{"formula": "Ga3SbNAs3", "sg": "Amm2, #38", "case": "using the Ga3AlNAs3 cell parameters", "xc": "PET-MAD-S 1.6 (machine-learned potential)", "remark": "without LO-TO splitting", "highest phonon wavenumber at q = 0 (without LO–TO splitting) [1/cm]": 526}
{"formula": "Nb2MoAl", "sg": "Ama2", "case": "on the lattice of W2MoAl", "xc": "r2SCAN", "mean density of states in a window of roughly ±0.2 eV centred on E_F [states/eV per atom]": 1.045}
{"formula": "YPdP", "sg": "F-43m, #216", "xc": "PET-MAD-S 1.6+D3(BJ) (machine-learned potential)", "speed of sound (longitudinal, polycrystalline) [km/s]": 5.465, "shear sound speed (polycrystalline) [km/s]": 2.115, "Debye temperature from elastic constants [K]": 262.4}
{"formula": "InAlP2", "sg": "R3m", "case": "+3% biaxial strain in the (11-20) plane, other dimensions held", "xc": "PBEsol", "remark": "without LO-TO splitting", "highest phonon wavenumber at q = 0 (without LO–TO splitting) [1/cm]": 405}
{"formula": "V6Pd2CuAu", "sg": "Amm2, #38", "case": "[001] axis strained uniaxially by -3%", "xc": "r2SCAN+SOC", "atomic volume [Å³/atom]": 13.7}
{"formula": "MgZr2Rh", "sg": "P4mm, #99", "case": "4.5 GPa", "xc": "HSE06", "remark": "without LO-TO splitting", "highest phonon wavenumber at q = 0 (without LO–TO splitting) [1/cm]": 306}
{"formula": "open-framework Si (Si24)", "xc": "revTPSS", "calculated direct gap E_g,dir [eV]": 0.556, "measured": "smallest direct gap 1.51 eV (single crystal, optical absorption)"}
{"formula": "FeNi2MgN", "sg": "P4/mmm, #123", "xc": "PBEsol", "bulk modulus [GPa]": 188}
{"formula": "Ir2AgAuSn8", "sg": "I4/mmm, #139", "case": "shear strain of +6.75% between the [001] and [100] directions", "xc": "r2SCAN", "lowest zone-center optical phonon frequency (negative if imaginary) [1/cm]": 52.53}
{"formula": "vacancy-ordered double perovskite Cs2HfI6", "xc": "HSE06", "remark": "without LO-TO splitting", "highest phonon wavenumber at q = 0 (without LO–TO splitting) [1/cm]": 151}
{"formula": "TiNbMn2", "sg": "P4/mmm, #123", "xc": "PET-OMat-S (machine-learned potential)", "atomic volume [Å³/atom]": 13.8}
{"formula": "Li2AgAsS4", "sg": "I-42m, #121", "xc": "PBEsol", "conduction-band effective mass [m₀]": 0.48}
{"formula": "tetragonal GeO2", "case": "biaxial ε_∥ = -1.5%, (110) plane", "xc": "PBEsol", "lowest zone-center optical phonon frequency (negative if imaginary) [1/cm]": 132.3, "direction-averaged optical dielectric constant": 4.315, "directionally averaged long-wavelength refractive index": 2.077, "measured": "unstrained GeO2 (P42/mnm): electronic permittivity 4.4 (along c); unstrained GeO2 (tetragonal, rutile, P42/mnm): refractive index 2.05"}
{"formula": "monoclinic InTaO4", "case": "[010] axis strained uniaxially by -1%", "xc": "r2SCAN", "atomic volume [Å³/atom]": 12.0, "measured": "unstrained InTaO4 (P2/c): volume 11.98 Å³/atom (diffraction)"}
{"formula": "ZrAg5", "sg": "P-62m, #189", "xc": "PET-OMAD-S (machine-learned potential)", "heat of formation [eV atom⁻¹]": -0.04}
{"formula": "2H-SnS2", "xc": "r2SCAN+D3(BJ)", "remark": "without LO-TO splitting", "highest phonon wavenumber at q = 0 (without LO–TO splitting) [1/cm]": 345, "measured": "highest zone-centre phonon 339 cm⁻¹ (single crystal, room-temperature far-infrared reflectivity)"}